Simulation summary

Formula  Space group  System  measured  Method  Result
Ga<sub>3</sub>In<sub>2</sub>P<sub>3</sub>Te<sub>3</sub>  Pmm2  -  -  r2SCAN meta-GGA  density of electronic states g(E) within roughly 0.4 eV on either side of the Fermi level 0.063 states/eV per atom; highest zone-center phonon frequency of the computed cell 362.3 cm^-1
TiZrN  Cmmm  -  -  TM  density of electronic states g(E) within roughly 0.4 eV on either side of the Fermi level 0.539 states/eV per atom; energy of mixing ΔE<sub>mix</sub> (reference states: Zr<sub>2</sub>N and Ti<sub>2</sub>N, both in space group Pnnm) 28.31 meV/atom
GeSn<sub>2</sub>  P3m1  under uniaxial strain of +4.5% in the [0001] direction  -  revTPSS  density of electronic states g(E) within roughly 0.4 eV on either side of the Fermi level 0.170 states/eV per atom
Pt5Ag4  I4/mmm  -  -  DFT-LDA  density of electronic states g(E) within roughly 0.4 eV on either side of the Fermi level 0.795 states/eV per atom
ordered NbSe<sub>0.75</sub>S<sub>1.25</sub>  Cm  -  -  DFT-LDA  density of electronic states g(E) within roughly 0.4 eV on either side of the Fermi level 0.555 states/eV per atom
Co<sub>2</sub>Y<sub>2</sub>SiGe  Imma  -  -  HSE12s  density of electronic states g(E) within roughly 0.4 eV on either side of the Fermi level 0.308 states/eV per atom; G<sub>Hill</sub> 70.42 GPa; polycrystalline Young's modulus (Hill) 170.1 GPa; highest zone-center phonon frequency of the computed cell 361.9 cm^-1; ν<sub>VRH</sub> 0.208; longitudinal sound velocity v<sub>l</sub> (polycrystalline) 5.557 km/s
Au<sub>3</sub>PO<sub>4</sub>  P-3m1  -  -  r2SCAN meta-GGA  density of electronic states g(E) within roughly 0.4 eV on either side of the Fermi level 0.506 states/eV per atom
AgIr<sub>5</sub>  P4/mmm  -  -  r2SCAN meta-GGA  density of electronic states g(E) within roughly 0.4 eV on either side of the Fermi level 0.883 states/eV per atom; highest zone-center phonon frequency of the computed cell 203.4 cm^-1
Zr8Sn3Ge  I4mm  -  -  r2SCAN meta-GGA  density of electronic states g(E) within roughly 0.4 eV on either side of the Fermi level 0.753 states/eV per atom; highest zone-center phonon frequency of the computed cell 246.7 cm^-1; energy of mixing ΔE<sub>mix</sub> (reference states: Zr<sub>2</sub>Ge and Zr<sub>2</sub>Sn, both in space group P4/nmm) 16.00 meV/atom
InFeSc  I4mm  -  -  DFT (PBEsol)  density of electronic states g(E) within roughly 0.4 eV on either side of the Fermi level 0.847 states/eV per atom; spin polarization around the Fermi energy -47.69 %; highest spin moment of any atom 1.597 Bohr magnetons
HfTiGa2Sb2  Imma  -  -  WC  density of electronic states g(E) within roughly 0.4 eV on either side of the Fermi level 0.745 states/eV per atom
In<sub>5</sub>GaP<sub>4</sub>Bi<sub>2</sub>  P3m1  -  -  HSE06 hybrid DFT  density of electronic states g(E) within roughly 0.4 eV on either side of the Fermi level 0.091 states/eV per atom
Al<sub>6</sub>Ga<sub>3</sub>ZrHf<sub>2</sub>  Fmmm  -0.8% equibiaxial strain in (001)  -  r2SCAN+SOC  density of electronic states g(E) within roughly 0.4 eV on either side of the Fermi level 0.289 states/eV per atom; strain-induced change in total energy 2.092 meV/atom; average of the two in-plane principal stresses (tension taken as positive) -2.502 GPa
ZrMoS2SeTe  P1  -  -  MS0  density of electronic states g(E) within roughly 0.4 eV on either side of the Fermi level 0.528 states/eV per atom
GaAl<sub>2</sub>Zr<sub>6</sub>C<sub>3</sub>  C2/m  -  -  MS0  density of electronic states g(E) within roughly 0.4 eV on either side of the Fermi level 0.348 states/eV per atom
CoGe<sub>2</sub>  Cmce  +1.5% equibiaxial strain in (001)  -  r2SCAN+SOC  density of electronic states g(E) within roughly 0.4 eV on either side of the Fermi level 0.412 states/eV per atom
AlZnSc<sub>2</sub>  Cmmm  -  -  SOGGA  density of electronic states g(E) within roughly 0.4 eV on either side of the Fermi level 0.627 states/eV per atom
W<sub>2</sub>Ni<sub>2</sub>TiHf  Imm2  -  -  WC  density of electronic states g(E) within roughly 0.4 eV on either side of the Fermi level 1.199 states/eV per atom
Rh<sub>9</sub>TiZr<sub>2</sub>  P-3m1  -  -  optB86b-vdW  density of electronic states g(E) within roughly 0.4 eV on either side of the Fermi level 0.910 states/eV per atom
PdNi<sub>3</sub>W  Cm  -  -  rVV10  density of electronic states g(E) within roughly 0.4 eV on either side of the Fermi level 0.939 states/eV per atom
ZnFe<sub>2</sub>Ti<sub>3</sub>  P4/mmm  -  -  r2SCAN+rVV10  density of electronic states g(E) within roughly 0.4 eV on either side of the Fermi level 0.466 states/eV per atom
Pt5Ge  P-1  -  -  r2SCAN+SOC  density of electronic states g(E) within roughly 0.4 eV on either side of the Fermi level 0.773 states/eV per atom
ordered Al<sub>0.75</sub>In<sub>0.25</sub>Se  Pm-3m  -  -  DFT (PBEsol)  density of electronic states g(E) within roughly 0.4 eV on either side of the Fermi level 0.439 states/eV per atom; G<sub>Hill</sub> 19.15 GPa; polycrystalline Young's modulus (Hill) 52.52 GPa; highest zone-center phonon frequency of the computed cell 184.5 cm^-1; energy of mixing ΔE<sub>mix</sub> (reference states: InSe and AlSe, both in space group Fm-3m) 41.33 meV/atom; ν<sub>VRH</sub> 0.371
Zn<sub>6</sub>Au<sub>2</sub>CuNb<sub>3</sub>  Cmmm  under uniaxial strain of -3.6% in the [010] direction  -  r2SCAN meta-GGA  density of electronic states g(E) within roughly 0.4 eV on either side of the Fermi level 0.385 states/eV per atom; stress along the uniaxial loading direction (positive for tension) -2.988 GPa
Cu<sub>3</sub>ZnO<sub>4</sub>  Pm-3m  -  -  rVV10  density of electronic states g(E) within roughly 0.4 eV on either side of the Fermi level 0.584 states/eV per atom; G<sub>Hill</sub> 40.14 GPa; polycrystalline Young's modulus (Hill) 111.8 GPa; highest zone-center phonon frequency of the computed cell 425.0 cm^-1; ν<sub>VRH</sub> 0.392; longitudinal sound velocity v<sub>l</sub> (polycrystalline) 5.800 km/s
ZnRhV  P4/nmm  -  -  optB88-vdW  density of electronic states g(E) within roughly 0.4 eV on either side of the Fermi level 0.701 states/eV per atom
PbSnNb<sub>10</sub>  C2/m  under uniaxial strain of -0.75% in the [100] direction  -  r2SCAN meta-GGA  density of electronic states g(E) within roughly 0.4 eV on either side of the Fermi level 0.784 states/eV per atom; strain-induced change in total energy 0.396 meV/atom; stress along the uniaxial loading direction (positive for tension) -1.034 GPa
InPt  R-3m  -  -  LAK  density of electronic states g(E) within roughly 0.4 eV on either side of the Fermi level 0.335 states/eV per atom
Sc6SnSi2Te3  C2/m  -  -  rev-vdW-DF2  density of electronic states g(E) within roughly 0.4 eV on either side of the Fermi level 0.303 states/eV per atom
theta-MnN  -  +2.4% (001) biaxial strain, out-of-plane dimension fixed  unstrained MnN (theta-MnN, tetragonally distorted NaCl type, I4/mmm): ordered moment = 3.3 μB (for Mn, 300 K, neutron powder diffraction)  rev-vdW-DF2+SOC  density of electronic states g(E) within roughly 0.4 eV on either side of the Fermi level 0.446 states/eV per atom; highest spin moment of any atom 3.239 Bohr magnetons; magnitude of the largest atomic orbital magnetic moment 0.004 Bohr magnetons
WZrN<sub>2</sub>  P-6  -  -  HSE06 hybrid DFT  density of electronic states g(E) within roughly 0.4 eV on either side of the Fermi level 0.135 states/eV per atom
CuAuCaSi<sub>2</sub>  F222  -  -  r2SCAN meta-GGA  density of electronic states g(E) within roughly 0.4 eV on either side of the Fermi level 0.299 states/eV per atom; highest zone-center phonon frequency of the computed cell 433.3 cm^-1